Relaxed structures from a DFT study of interstitial Ar in Si2CN4 (Aea2)

They can include metastable forms and reference structures, such as a clean host or a free molecule. Learned potentials proposed many of the starting structures, and made any amorphous part.

A periodic cell (ArC12N48Si24), relaxed in r2SCAN with forces of up to 0.18 eV/Å left:
85
Lattice="10.9346 0 0 5.4673 -6.963 -7.2743 5.4673 6.963 -7.2743" pbc="T T T"
C 10.985 -0.002 -14.317
C 16.349 0.051 -14.312
N 13.755 -1.188 -11.862
N 19.263 -1.163 -11.899
C 13.67 0.02 -11.885
C 19.14 0.036 -11.922
N 13.584 1.228 -11.854
N 19.013 1.233 -11.887
Si 7.659 -4.128 -9.722
Si 13.134 -4.139 -9.661
Si 10.402 -2.792 -9.716
Si 15.867 -2.787 -9.709
Si 11.474 2.844 -9.705
Si 16.932 2.851 -9.718
Si 8.742 4.181 -9.714
Si 14.205 4.197 -9.668
N 16.228 -1.156 -9.487
C 10.92 0.026 -9.467
C 16.413 0.034 -9.481
N 11.124 1.214 -9.46
N 10.711 -1.16 -9.412
N 16.597 1.224 -9.415
N 11.616 -3.746 -8.95
N 17.091 -3.746 -8.956
N 8.91 -3.225 -8.976
N 14.353 -3.138 -8.959
N 12.988 3.2 -8.958
N 7.493 3.266 -8.975
N 10.249 3.803 -8.956
N 15.722 3.811 -8.953
C 8.192 0.015 -7.357
Si 6.002 -4.13 -7.283
Si 11.443 -4.095 -7.274
Si 8.712 -2.804 -7.323
Si 14.201 -2.789 -7.28
N 8.24 -1.188 -7.296
N 8.14 1.217 -7.335
Si 7.685 2.84 -7.323
Si 13.141 2.853 -7.279
Si 15.903 4.147 -7.275
Si 10.395 4.179 -7.28
N 5.644 -5.765 -7.034
N 11.042 -5.716 -6.996
N 13.873 -1.155 -7.016
C 13.674 0.033 -7.048
N 13.473 1.221 -7.02
N 5.398 5.76 -6.99
N 10.712 5.82 -7.019
N 7.518 -3.763 -6.525
N 12.967 -3.743 -6.535
N 15.716 -3.167 -6.535
N 10.226 -3.102 -6.537
N 6.171 3.135 -6.534
N 11.627 3.232 -6.534
N 8.885 3.787 -6.523
N 14.378 3.805 -6.536
Si 13.139 -4.113 -4.865
Si 4.935 -2.804 -4.863
Si 10.427 -2.771 -4.856
Si 11.474 2.857 -4.865
Si 14.204 4.182 -4.867
Si 7.697 -4.104 -4.843
Si 5.973 2.821 -4.849
Si 8.704 4.142 -4.845
N 5.271 -1.165 -4.605
N 10.978 -1.191 -4.597
C 5.332 0.038 -4.62
Ar 8.212 0.05 -4.64
C 11.079 0.013 -4.635
N 5.41 1.244 -4.574
N 11.162 1.214 -4.613
N 6.166 -3.758 -4.108
N 11.608 -3.801 -4.127
N 3.419 -3.143 -4.11
N 8.891 -3.07 -4.095
N 7.51 3.121 -4.087
N 12.985 3.216 -4.115
N 10.236 3.801 -4.109
N 4.798 3.863 -4.127
N 2.984 -1.15 -2.164
C 2.729 0.024 -2.211
N 2.468 1.197 -2.196
N 8.402 -1.163 -1.926
C 8.204 0.029 -1.935
N 8.006 1.221 -1.922

A periodic cell (ArC12N48Si24, charge -2), relaxed in r2SCAN with forces of up to 0.17 eV/Å left:
85
Lattice="10.9346 0 0 5.4673 -6.963 -7.2743 5.4673 6.963 -7.2743" pbc="T T T"
C 10.937 0.042 -14.272
N 19.217 -1.189 -11.883
C 19.094 0.01 -11.904
C 13.694 0.064 -11.884
N 13.555 1.267 -11.88
N 13.819 -1.141 -11.823
N 18.983 1.209 -11.848
Si 7.654 -4.133 -9.706
Si 10.389 -2.779 -9.716
Si 15.847 -2.799 -9.703
Si 11.477 2.854 -9.711
Si 16.875 2.882 -9.677
Si 8.734 4.154 -9.711
Si 13.114 -4.234 -9.641
Si 14.109 4.368 -9.601
N 10.617 -1.13 -9.47
N 16.213 -1.149 -9.48
C 10.879 0.041 -9.531
N 11.124 1.216 -9.541
C 16.353 0.051 -9.45
N 16.492 1.249 -9.358
N 11.617 -3.657 -8.966
N 8.885 -3.197 -8.973
N 14.351 -3.183 -8.959
N 12.999 3.132 -8.976
N 7.472 3.257 -8.964
N 10.214 3.74 -8.967
N 17.088 -3.735 -8.943
N 15.691 3.899 -8.944
N 11.286 5.714 -7.383
Si 11.479 -4.272 -7.341
Si 6.002 -4.094 -7.265
Si 8.77 -2.813 -7.303
Si 14.17 -2.826 -7.29
Si 13.122 2.828 -7.293
Si 7.719 2.904 -7.299
Si 15.864 4.193 -7.265
Si 10.53 4.283 -7.328
N 11.231 -5.897 -7.215
N 8.473 -1.137 -7.209
C 8.297 0.057 -7.247
N 8.125 1.253 -7.212
N 13.833 -1.183 -7.071
C 13.659 0.008 -7.058
N 5.676 -5.732 -7.001
N 13.491 1.199 -6.984
N 5.284 5.816 -6.915
N 8.933 3.896 -6.552
N 12.956 -3.754 -6.514
N 7.503 -3.685 -6.513
N 10.234 -3.275 -6.527
N 15.696 -3.153 -6.529
N 11.607 3.142 -6.527
N 6.186 3.225 -6.534
N 14.36 3.769 -6.523
Si 13.102 -4.135 -4.857
Si 4.904 -2.783 -4.857
Si 10.403 -2.82 -4.872
Si 11.461 2.815 -4.862
Si 5.998 2.863 -4.855
Si 8.73 4.176 -4.856
Si 14.183 4.16 -4.863
Si 7.699 -4.045 -4.828
N 10.986 -1.222 -4.758
C 11.072 -0.022 -4.668
C 5.317 0.069 -4.656
N 5.186 -1.129 -4.625
N 5.443 1.27 -4.644
Ar 8.201 0.015 -4.468
N 11.161 1.176 -4.536
N 11.586 -3.804 -4.088
N 6.158 -3.708 -4.111
N 3.395 -3.167 -4.113
N 8.875 -3.026 -4.061
N 7.527 3.149 -4.098
N 12.978 3.184 -4.105
N 10.247 3.794 -4.105
N 4.783 3.858 -4.127
N 2.943 -1.167 -2.185
C 2.732 0.017 -2.191
N 2.505 1.2 -2.152
N 7.896 1.186 -1.878
N 8.144 -1.132 -1.8
C 7.547 -0.007 -1.453
C 6.27 -0.06 -0.411

A periodic cell (ArC12N48Si24, charge -4), relaxed in r2SCAN with forces of up to 0.24 eV/Å left:
85
Lattice="10.9346 0 0 5.4673 -6.963 -7.2743 5.4673 6.963 -7.2743" pbc="T T T"
C 10.902 0.044 -14.242
N 19.265 -1.197 -11.943
C 19.09 -0.007 -11.887
C 13.782 0.078 -11.878
N 13.603 1.278 -11.864
N 13.95 -1.126 -11.837
N 18.929 1.183 -11.759
Si 7.624 -4.153 -9.691
Si 10.361 -2.784 -9.697
Si 15.834 -2.827 -9.697
Si 11.508 2.846 -9.699
Si 16.856 2.872 -9.681
Si 8.729 4.124 -9.706
Si 13.125 -4.171 -9.601
N 16.281 -1.172 -9.569
N 11.165 1.195 -9.563
Si 14.111 4.379 -9.602
N 10.511 -1.115 -9.494
C 10.856 0.037 -9.541
C 16.369 0.031 -9.478
N 16.484 1.231 -9.354
N 8.864 -3.225 -8.955
N 13.017 3.128 -8.955
N 7.46 3.24 -8.953
N 10.208 3.698 -8.967
N 17.065 -3.756 -8.907
N 11.615 -3.612 -8.946
N 14.33 -3.097 -8.908
N 15.691 3.899 -8.927
N 11.222 5.743 -7.491
N 11.167 -5.884 -7.281
Si 11.471 -4.263 -7.327
Si 8.756 -2.845 -7.281
Si 7.713 2.892 -7.289
Si 10.533 4.289 -7.342
Si 5.957 -4.077 -7.225
Si 14.086 -2.665 -7.201
N 8.406 -1.167 -7.194
C 8.246 0.029 -7.227
N 8.081 1.228 -7.208
Si 13.11 2.713 -7.249
Si 15.85 4.17 -7.246
N 5.611 -5.723 -6.937
N 13.394 1.137 -6.904
N 5.278 5.81 -6.913
N 13.652 -1.151 -6.806
N 12.974 -3.851 -6.519
N 7.483 -3.705 -6.494
N 10.207 -3.309 -6.525
N 15.679 -3.097 -6.506
N 6.191 3.224 -6.511
N 11.615 3.243 -6.523
N 14.367 3.723 -6.511
N 8.928 3.884 -6.547
C 13.05 -0.038 -6.44
C 11.819 -0.095 -5.336
N 11.346 -1.286 -5.055
Si 13.085 -4.151 -4.853
Si 10.52 -2.684 -4.913
Si 11.506 2.668 -4.91
Si 14.174 4.123 -4.862
Si 7.748 -4.016 -4.805
Si 4.91 -2.782 -4.834
N 11.396 1.031 -4.796
Si 6.019 2.867 -4.829
Si 8.781 4.154 -4.841
C 5.405 0.05 -4.594
N 5.576 1.244 -4.601
N 5.236 -1.142 -4.525
Ar 8.567 0.145 -4.463
N 11.579 -3.811 -4.076
N 6.182 -3.714 -4.1
N 3.405 -3.209 -4.099
N 8.917 -2.961 -4.073
N 7.527 3.209 -4.069
N 12.973 3.199 -4.069
N 10.256 3.665 -4.084
N 4.775 3.827 -4.106
N 2.943 -1.19 -2.184
C 2.713 -0.008 -2.186
N 2.481 1.174 -2.128
N 7.896 1.226 -1.889
N 8.143 -1.105 -1.821
C 7.534 0.024 -1.492
C 6.222 -0.034 -0.485

A periodic cell (ArC12N48Si24, charge -3, atomic moments summing to 0.5 μB), relaxed in r2SCAN with forces of up to 0.24 eV/Å left:
85
Lattice="10.9346 0 0 5.4673 -6.963 -7.2743 5.4673 6.963 -7.2743" pbc="T T T"
C 10.922 0.025 -14.274
N 13.931 -1.157 -11.871
N 19.298 -1.179 -11.936
C 13.77 0.046 -11.883
C 19.118 0.011 -11.902
N 13.603 1.247 -11.841
N 18.952 1.201 -11.798
Si 7.629 -4.145 -9.706
Si 10.373 -2.796 -9.698
Si 15.848 -2.824 -9.714
Si 11.504 2.843 -9.703
Si 16.9 2.846 -9.707
Si 8.743 4.146 -9.712
Si 14.177 4.259 -9.653
Si 13.143 -4.119 -9.622
N 16.298 -1.18 -9.614
C 10.876 0.028 -9.5
C 16.403 0.018 -9.512
N 11.125 1.203 -9.533
N 10.593 -1.142 -9.431
N 16.534 1.215 -9.378
N 8.879 -3.235 -8.961
N 13.016 3.145 -8.956
N 7.487 3.238 -8.963
N 10.245 3.763 -8.96
N 17.069 -3.757 -8.92
N 11.614 -3.686 -8.946
N 14.336 -3.071 -8.915
N 15.717 3.844 -8.941
Si 11.45 -4.153 -7.282
Si 8.724 -2.836 -7.297
C 8.157 -0.001 -7.273
Si 7.681 2.849 -7.303
Si 10.439 4.219 -7.289
Si 15.863 4.152 -7.261
Si 5.962 -4.097 -7.242
Si 14.109 -2.647 -7.202
N 8.257 -1.201 -7.233
N 8.047 1.2 -7.249
Si 13.127 2.716 -7.248
N 10.981 -5.737 -7.064
N 10.76 5.827 -7.107
N 5.598 -5.739 -6.959
N 5.321 5.787 -6.968
N 13.404 1.141 -6.914
N 13.67 -1.146 -6.784
N 7.497 -3.757 -6.505
N 12.982 -3.839 -6.536
N 10.21 -3.174 -6.544
N 15.693 -3.107 -6.516
N 6.176 3.193 -6.515
N 11.633 3.27 -6.543
N 14.369 3.749 -6.522
N 8.898 3.793 -6.532
C 13.07 -0.029 -6.432
C 11.851 -0.074 -5.319
N 11.395 -1.263 -5.001
Si 13.108 -4.135 -4.861
Si 10.547 -2.649 -4.909
Si 11.519 2.688 -4.92
Si 14.185 4.143 -4.866
Si 7.751 -4.058 -4.821
Si 4.933 -2.787 -4.844
N 11.416 1.056 -4.805
Si 6.009 2.854 -4.829
Si 8.774 4.13 -4.842
C 5.429 0.04 -4.587
N 5.574 1.238 -4.568
N 5.294 -1.157 -4.536
Ar 8.628 0.181 -4.543
N 11.594 -3.809 -4.098
N 6.194 -3.733 -4.105
N 3.427 -3.197 -4.101
N 8.938 -3 -4.099
N 7.518 3.203 -4.067
N 12.976 3.223 -4.081
N 10.253 3.652 -4.094
N 4.785 3.836 -4.109
N 2.955 -1.179 -2.18
C 2.707 -0.001 -2.204
N 2.464 1.178 -2.159
N 8.271 -1.149 -1.913
N 7.99 1.249 -1.939
C 7.895 0.024 -1.746
C 5.682 0.02 -0.062

A periodic cell (ArC12N48Si24, charge -1, atomic moments summing to 0.5 μB), relaxed in r2SCAN with forces of up to 0.29 eV/Å left:
85
Lattice="10.9346 0 0 5.4673 -6.963 -7.2743 5.4673 6.963 -7.2743" pbc="T T T"
C 10.974 -0.001 -14.314
C 16.364 0.055 -14.317
N 13.808 -1.173 -11.859
N 19.241 -1.175 -11.906
C 13.669 0.029 -11.891
C 19.134 0.024 -11.95
N 13.53 1.231 -11.863
N 19.027 1.223 -11.92
Si 13.133 -4.238 -9.654
Si 7.663 -4.122 -9.727
Si 10.403 -2.779 -9.722
Si 15.858 -2.817 -9.721
Si 16.934 2.829 -9.721
Si 11.48 2.868 -9.72
Si 8.739 4.176 -9.729
Si 14.203 4.293 -9.651
N 16.26 -1.189 -9.505
C 10.899 0.049 -9.499
C 16.44 0.002 -9.495
N 11.079 1.24 -9.501
N 10.71 -1.14 -9.434
N 16.629 1.191 -9.425
N 17.087 -3.771 -8.963
N 11.604 -3.734 -8.966
N 8.893 -3.184 -8.985
N 14.347 -3.151 -8.983
N 7.509 3.241 -8.986
N 12.989 3.206 -8.984
N 10.248 3.821 -8.966
N 15.732 3.785 -8.967
Si 6.007 -4.138 -7.284
Si 11.454 -4.106 -7.3
Si 8.729 -2.795 -7.319
Si 14.199 -2.8 -7.313
C 8.202 0.03 -7.274
Si 7.674 2.855 -7.32
Si 13.136 2.854 -7.313
Si 10.398 4.191 -7.288
Si 15.881 4.16 -7.302
N 8.3 -1.169 -7.235
N 8.104 1.229 -7.23
N 13.888 -1.157 -7.055
C 13.667 0.027 -7.085
N 13.446 1.211 -7.055
N 5.681 -5.769 -7.011
N 11.006 -5.708 -6.972
N 5.39 5.763 -6.982
N 10.732 5.823 -7.027
N 7.521 -3.746 -6.535
N 12.964 -3.729 -6.54
N 15.71 -3.175 -6.547
N 10.238 -3.115 -6.547
N 6.165 3.173 -6.547
N 11.624 3.226 -6.546
N 8.882 3.808 -6.536
N 14.37 3.784 -6.54
Si 13.133 -4.125 -4.879
Si 4.929 -2.789 -4.878
Si 10.421 -2.788 -4.862
Si 5.982 2.841 -4.864
Si 11.473 2.84 -4.878
Si 14.202 4.175 -4.879
Si 7.701 -4.084 -4.847
Si 8.702 4.142 -4.847
C 11.087 -0.005 -4.659
C 5.324 0.056 -4.66
N 10.996 -1.208 -4.632
N 5.229 -1.145 -4.636
N 11.172 1.196 -4.63
N 5.42 1.258 -4.628
Ar 8.209 0.026 -4.481
N 11.61 -3.813 -4.13
N 6.167 -3.724 -4.121
N 3.418 -3.158 -4.126
N 8.9 -3.084 -4.097
N 7.502 3.141 -4.099
N 12.984 3.206 -4.125
N 10.235 3.777 -4.123
N 4.791 3.863 -4.131
N 2.927 -1.16 -2.191
C 2.734 0.027 -2.222
N 2.541 1.214 -2.191
N 8.449 -1.148 -1.855
N 7.947 1.203 -1.859
C 8.211 0.03 -1.454

A periodic cell (ArC12N48Si24, charge -2), relaxed in r2SCAN with forces of up to 0.24 eV/Å left:
85
Lattice="10.9346 0 0 5.4673 -6.963 -7.2743 5.4673 6.963 -7.2743" pbc="T T T"
C 17.026 0.001 -13.693
C 18.243 -0.038 -12.59
N 18.693 -1.23 -12.27
N 18.69 1.093 -12.088
Ar 10.54 0.187 -11.891
N 13.834 -1.161 -11.754
C 13.711 0.036 -11.831
N 13.567 1.234 -11.826
N 10.206 -2.991 -11.361
Si 7.7 -4.106 -9.702
Si 13.122 -4.11 -9.678
Si 15.879 -2.795 -9.703
Si 16.976 2.839 -9.692
Si 8.75 4.16 -9.688
Si 14.224 4.166 -9.679
Si 10.407 -2.742 -9.648
Si 11.461 2.889 -9.608
N 16.219 -1.162 -9.468
C 16.447 0.02 -9.477
N 16.659 1.203 -9.41
N 10.804 -1.136 -9.181
C 10.956 0.066 -9.202
N 11.111 1.266 -9.189
N 17.123 -3.712 -8.952
N 11.606 -3.78 -8.941
N 14.368 -3.153 -8.94
N 8.884 -3.117 -8.927
N 7.536 3.212 -8.901
N 13 3.229 -8.92
N 15.72 3.744 -8.946
N 10.275 3.922 -8.9
N 5.658 -5.772 -7.283
Si 6.016 -4.127 -7.298
Si 14.225 -2.784 -7.26
Si 15.897 4.134 -7.286
Si 11.481 -4.209 -7.23
Si 8.737 -2.808 -7.243
Si 7.721 2.875 -7.224
Si 13.158 2.865 -7.242
Si 10.494 4.351 -7.18
N 5.44 5.757 -7.238
C 13.79 0.057 -7.057
N 8.334 -1.173 -6.96
N 14.059 -1.117 -7.046
C 8.225 0.031 -6.992
N 8.11 1.233 -6.961
N 13.549 1.234 -7.015
N 11.233 -5.791 -6.906
N 10.954 5.846 -6.758
N 7.506 -3.78 -6.497
N 12.969 -3.63 -6.517
N 10.239 -3.185 -6.508
N 15.733 -3.206 -6.504
N 11.626 3.144 -6.522
N 6.176 3.197 -6.495
N 14.407 3.807 -6.522
N 8.915 3.881 -6.498
Si 13.103 -4.236 -4.895
Si 14.059 4.34 -4.888
Si 7.681 -4.113 -4.813
Si 4.926 -2.84 -4.822
Si 10.419 -2.807 -4.846
Si 11.487 2.845 -4.842
Si 5.928 2.903 -4.811
Si 8.731 4.179 -4.825
N 10.746 -1.16 -4.651
N 5.248 -1.163 -4.597
C 5.385 0.043 -4.594
C 10.946 0.027 -4.612
N 5.52 1.249 -4.549
N 11.137 1.213 -4.514
N 11.639 -3.719 -4.065
N 3.441 -3.282 -4.068
N 8.891 -3.126 -4.086
N 7.48 3.219 -4.081
N 13.005 3.179 -4.092
N 10.239 3.781 -4.084
N 6.168 -3.771 -4.04
N 2.836 -1.165 -2.317
C 2.73 0.033 -2.232
C 8.245 0.032 -2.185
N 8.057 1.221 -2.198
N 8.456 -1.155 -2.132
N 2.598 1.229 -2.116
C 0.079 -0.008 -0.022

A periodic cell (ArC12N48Si24, charge -2), relaxed in r2SCAN with forces of up to 0.22 eV/Å left:
85
Lattice="10.9346 0 0 5.4673 -6.963 -7.2743 5.4673 6.963 -7.2743" pbc="T T T"
C 11.022 0.002 -14.334
C 16.333 0.066 -14.32
N 13.583 1.258 -11.998
N 13.755 -1.153 -11.858
N 19.233 -1.164 -11.949
C 19.095 0.031 -11.94
C 13.656 0.052 -11.943
N 18.938 1.226 -11.896
Si 7.622 -4.121 -9.729
Si 13.085 -4.117 -9.681
Si 15.825 -2.773 -9.716
Si 10.362 -2.693 -9.698
Si 11.359 2.681 -9.651
Si 16.912 2.875 -9.712
Si 8.724 4.196 -9.714
Si 14.132 4.159 -9.666
N 16.15 -1.132 -9.499
C 16.385 0.05 -9.476
N 10.629 -1.115 -9.377
N 16.604 1.234 -9.411
N 10.904 1.175 -9.267
N 11.587 -3.72 -8.963
N 17.05 -3.717 -8.967
N 8.885 -3.299 -8.985
N 14.322 -3.146 -8.958
N 12.938 3.137 -8.963
N 7.448 3.326 -8.981
N 15.672 3.807 -8.96
N 10.241 3.885 -8.98
C 10.283 0.065 -8.928
C 9.011 0.117 -7.902
N 8.581 1.316 -7.599
N 8.487 -1.011 -7.464
Si 8.72 -2.635 -7.386
Si 7.784 2.717 -7.375
Si 6.005 -4.086 -7.288
Si 11.397 -4.065 -7.294
Si 14.167 -2.805 -7.278
Si 13.111 2.836 -7.286
Si 15.915 4.118 -7.282
Si 10.368 4.194 -7.299
N 5.739 -5.763 -7.045
N 11.023 -5.7 -7.035
N 13.847 -1.169 -7.011
C 13.637 0.019 -7.025
N 13.446 1.207 -6.96
N 5.378 5.767 -7.03
N 10.709 5.834 -6.991
N 6.187 3.08 -6.565
N 12.928 -3.747 -6.537
N 7.48 -3.608 -6.531
N 15.668 -3.2 -6.525
N 10.199 -3.101 -6.529
N 11.61 3.255 -6.538
N 8.859 3.83 -6.534
N 14.37 3.79 -6.547
Si 7.649 -4.063 -4.87
Si 13.093 -4.111 -4.864
Si 10.376 -2.767 -4.862
Ar 8.166 0.103 -4.865
Si 5.951 2.819 -4.865
Si 11.436 2.876 -4.879
Si 8.669 4.171 -4.871
Si 14.191 4.173 -4.875
Si 4.913 -2.839 -4.844
N 5.247 -1.182 -4.627
N 10.913 -1.176 -4.562
C 5.318 0.022 -4.614
C 11.017 0.027 -4.636
N 11.116 1.228 -4.644
N 5.397 1.23 -4.542
N 6.115 -3.825 -4.091
N 11.567 -3.787 -4.126
N 3.379 -3.148 -4.115
N 8.851 -3.076 -4.087
N 7.482 3.15 -4.102
N 12.949 3.225 -4.127
N 10.199 3.817 -4.116
N 4.777 3.869 -4.138
C 2.643 0.03 -2.262
N 2.275 1.174 -2.264
N 2.991 -1.118 -2.208
N 8.299 -1.178 -2.002
C 8.133 0.019 -2.032
N 7.968 1.217 -2.015

A periodic cell (ArC12N48Si24, charge -2), relaxed in r2SCAN with forces of up to 0.20 eV/Å left:
85
Lattice="10.9346 0 0 5.4673 -6.963 -7.2743 5.4673 6.963 -7.2743" pbc="T T T"
C 16.474 0.007 -14.329
C 10.99 0.048 -14.058
N 14.045 -1.129 -11.913
C 13.825 0.054 -11.918
N 13.633 1.24 -11.871
N 19.3 -1.184 -11.815
C 19.184 0.019 -11.848
N 19.064 1.221 -11.819
Si 13.13 -4.259 -9.755
Si 7.709 -4.13 -9.674
Si 10.45 -2.821 -9.703
Si 15.888 -2.842 -9.674
Si 11.53 2.827 -9.703
Si 16.901 2.894 -9.665
Si 8.774 4.165 -9.687
Si 14.098 4.326 -9.742
N 10.789 -1.177 -9.501
C 10.984 0.011 -9.467
C 16.351 0.037 -9.451
N 16.211 -1.168 -9.45
N 11.171 1.198 -9.373
N 16.488 1.243 -9.41
N 13.048 3.158 -8.95
N 17.133 -3.779 -8.901
N 11.669 -3.733 -8.924
N 14.401 -3.3 -8.934
N 8.922 -3.146 -8.945
N 7.521 3.21 -8.944
N 10.279 3.759 -8.943
N 15.709 3.958 -8.944
Si 11.552 -4.142 -7.275
Si 8.797 -2.81 -7.264
Si 14.258 -2.812 -7.281
Si 7.679 2.837 -7.266
Si 13.2 2.843 -7.284
Si 10.439 4.155 -7.287
Si 6.026 -4.091 -7.195
N 13.815 -1.174 -7.175
Si 15.908 4.205 -7.233
C 13.697 0.022 -7.081
N 8.072 1.202 -7.067
N 11.248 -5.779 -6.984
N 8.502 -1.168 -6.99
C 8.275 0.016 -7.047
N 13.551 1.216 -6.958
N 10.746 5.795 -7.05
N 5.684 -5.716 -6.778
N 5.362 5.81 -6.756
N 13.046 -3.753 -6.488
N 7.566 -3.741 -6.509
N 10.292 -3.243 -6.532
N 15.776 -3.061 -6.481
N 6.169 3.171 -6.516
N 11.691 3.251 -6.534
N 8.931 3.781 -6.524
N 14.386 3.827 -6.506
Si 10.469 -2.833 -4.875
C 11.041 -0.01 -4.892
N 11.128 1.19 -4.865
Si 11.509 2.832 -4.882
Si 7.731 -4.104 -4.83
Si 13.218 -4.1 -4.811
Si 5.064 -2.629 -4.764
N 10.957 -1.211 -4.848
Si 6.052 2.732 -4.808
Si 14.239 4.146 -4.823
Si 8.788 4.172 -4.848
N 5.795 1.154 -4.484
N 5.525 -1.136 -4.341
N 6.195 -3.839 -4.109
N 11.679 -3.767 -4.074
N 8.977 -3.158 -4.108
N 3.485 -3.104 -4.085
N 13.004 3.174 -4.082
N 7.54 3.321 -4.1
N 4.806 3.758 -4.091
N 10.297 3.758 -4.084
C 6.124 -0.016 -3.997
C 7.343 -0.058 -2.888
N 7.792 -1.247 -2.557
N 7.793 1.073 -2.389
Ar 10.572 0.16 -2.197
N 2.938 -1.176 -2.067
C 2.814 0.02 -2.144
N 2.665 1.217 -2.141

A periodic cell (ArC12N48Si24, charge -4), relaxed in r2SCAN with forces of up to 0.28 eV/Å left:
85
Lattice="10.9346 0 0 5.4673 -6.963 -7.2743 5.4673 6.963 -7.2743" pbc="T T T"
C 10.852 -0.009 -14.293
C 17.082 0.01 -13.724
C 18.32 -0.04 -12.648
N 18.786 -1.223 -12.367
N 18.79 1.074 -12.127
C 13.632 0.032 -11.684
N 13.434 1.225 -11.674
N 13.821 -1.161 -11.633
N 10.185 -2.976 -11.408
Si 7.816 -4.247 -9.791
Si 8.768 4.313 -9.804
Si 13.097 -4.12 -9.697
Si 15.941 -2.882 -9.689
Si 10.368 -2.75 -9.707
Si 17.008 2.839 -9.69
Si 11.409 2.94 -9.675
Si 14.219 4.148 -9.676
C 16.537 -0.036 -9.463
N 11.023 1.291 -9.45
N 16.351 -1.233 -9.45
N 10.735 -1.106 -9.359
C 10.873 0.093 -9.441
N 16.718 1.162 -9.415
N 17.151 -3.903 -8.96
N 14.393 -3.209 -8.961
N 11.605 -3.72 -8.935
N 8.865 -3.116 -8.929
N 12.964 3.219 -8.947
N 7.541 3.339 -8.928
N 15.722 3.729 -8.94
N 10.25 3.934 -8.901
Si 6 -4.163 -7.262
Si 8.725 -2.799 -7.257
Si 14.25 -2.791 -7.29
Si 13.094 2.839 -7.267
Si 7.708 2.922 -7.258
Si 15.875 4.088 -7.253
Ar 8.352 -6.832 -7.233
Si 11.491 -4.189 -7.239
N 14.014 -1.123 -7.186
Si 10.476 4.37 -7.205
C 13.707 0.034 -7.129
N 13.392 1.192 -7.052
N 8.166 1.269 -7.074
N 8.347 -1.147 -6.967
C 8.245 0.061 -7.038
N 16.203 5.754 -7.044
N 5.514 -5.77 -6.948
N 11.261 -5.777 -6.915
N 11.04 5.838 -6.788
N 7.517 -3.8 -6.491
N 12.983 -3.614 -6.533
N 10.236 -3.18 -6.513
N 15.757 -3.136 -6.531
N 6.162 3.149 -6.487
N 11.567 3.133 -6.548
N 14.375 3.708 -6.541
N 8.887 3.931 -6.487
Si 13.134 -4.26 -4.915
Si 11.463 2.856 -4.862
Si 14.065 4.314 -4.919
Si 7.643 -4.103 -4.796
Si 10.425 -2.823 -4.844
Si 4.89 -2.696 -4.819
Si 5.849 2.742 -4.776
Si 8.692 4.174 -4.797
N 10.764 -1.176 -4.623
N 5.15 -1.091 -4.558
C 10.952 0.016 -4.61
N 11.12 1.208 -4.552
N 5.406 1.215 -4.415
N 11.633 -3.767 -4.084
N 6.157 -3.67 -4.075
N 3.443 -3.363 -4.113
N 8.901 -3.158 -4.082
C 4.803 0.083 -4.078
N 7.452 3.186 -4.094
N 12.926 3.275 -4.11
N 10.211 3.758 -4.081
C 3.54 0.108 -3.03
N 3.118 1.297 -2.681
N 3.014 -1.031 -2.623
C 8.207 0.015 -2.18
N 7.993 1.199 -2.164
N 8.458 -1.167 -2.143
